Simulation summary

- orthorhombic Pb2CdSnTe4 (Cccm), -1.6% uniaxial strain along [100]: DFT-HSE06 computed electronic band gap 0.0 eV
- cubic MgMnCoPt (F-43m): BEEF-vdW computed electronic band gap 0.0 eV
- orthorhombic NbW5Mo (Fmm2), +1% biaxial strain in the (010) plane: DFT-HSE06 computed electronic band gap 0.0 eV
- trigonal TiNbInC (P-3m1), on the lattice of HfNbInC: OFR2 computed electronic band gap 0.0 eV
- orthorhombic Mn3FeHg2Al2 (Fmmm), on the lattice of Mn3FeZn2Al2: AM05 computed electronic band gap 0.0 eV
- monoclinic PbCd2Te3 (C2/c): DFT-HSE06 computed electronic band gap 0.0 eV
- rhombohedral Mg4Ge3Se5Te2 (R3m): DFT-HSE06 computed electronic band gap 1.0 eV
- tetragonal ordered PbS0.5Se0.5 (P4/nmm): GW (G0W0 from PBE) computed electronic band gap 0.6 eV; vs experimental value: PbS0.5Se0.5 (alloy, Fm-3m): band gap = 0.33 eV (300 K)
- SnBiTe3 (R-3): PBEsol+D3(BJ) computed electronic band gap 0.0 eV
- Y4SnTe4 (C2/m), -0.75% biaxial strain in the (100) plane: AM05 computed electronic band gap 0.0 eV
- orthorhombic Cs2Na2HfSe4 (C222), on the lattice of Cs2Na2HfTe4: DFT-HSE06 computed electronic band gap 3.2 eV
- tetragonal MgAg5P (P4/mmm): LAK computed electronic band gap 0.0 eV
- orthorhombic HfTe5 (Cmcm): HSE06+D3(BJ) computed electronic band gap 0.0 eV; vs experimental value: band gap = 0.01 eV (single crystal, 4.2 K, magneto-infrared Landau level spectroscopy)
- tetragonal ScPt3Ge (P4mm), on the lattice of YPt3Ge: HSE12s computed electronic band gap 0.0 eV
- trigonal MoSn2S6 (P-31m): HSEsol computed electronic band gap 0.0 eV
- Co2AlSi (Fm-3m), spins ferromagnetic: WC computed electronic band gap 0.0 eV